DFT results

cubic Co4CuIn [F-43m, #216], parallel spin configuration by HSE06 -> net moment 1.08 μB/atom
Zr5Ga2C3 [R-3m] by PBEsol -> elastic constant C33 246.0 GPa, elastic constant C44 96.82 GPa, Poisson's ratio (Hill average) 0.216, longitudinal speed of sound in a polycrystal 6.560 km/s, transverse speed of sound in a polycrystal 3.950 km/s, elastic Debye temperature 517.6 K
orthorhombic CZGSe [Pmn21, #31], +0.8% (100) biaxial strain by vdW-DF2 -> volume 25.3 Å³/atom; vs measured: unstrained Cu2ZnGeSe4 (I-42m): volume 21.73 Å³/atom (diffraction)
monoclinic CrGa [P21, #4] by PBEsol (remark: doubtful: it relaxed to a cell whose proportions differ from the given one's by over 8%) -> calculated band gap 0.00 eV
SrAu2Al2 [P4/nmm] by WC -> energy of formation -0.69 eV/atom
tetragonal Co2MnNi9 [I4/mmm, #139], I4/mmm site ordering, fraction of unlike pairs = 67% by MEAM (force field) -> volume 11.1 Å³/atom
tetragonal AlInS4Sr [P4/nbm, #125] by HSE06 -> mean electron mass 0.34 m_e
Sc2Al3SiGe [P-1], +3% biaxial strain in the (001) plane by PBEsol -> density of states within about 0.4 eV of the Fermi level 0.320 states/eV per atom, energy relative to the unstrained cell 18.62 meV/atom, mean in-plane stress, positive in tension 5.374 GPa
C22H18N4O6S2 [P21/c] by r2SCAN+D3(BJ) -> hole mass (harmonic mean over directions) 3.904 m_e
cinnabar-type mercury(II) oxide, +2% axial strain in the [11-20] direction by HSE06+D3 -> energy relative to the unstrained cell 0.517 meV/atom, uniaxial stress, positive in tension 0.607 GPa
A15 Nb3Si, +1.6% axial strain in the [001] direction by PBEsol -> volume 16.3 Å³/atom; vs measured: unstrained Nb3Si (Pm-3m): volume 18.79 Å³/atom (diffraction)
rhombohedral F6RaTi [R-3m, #166] by r²SCAN -> mean electron mass 5.24 m_e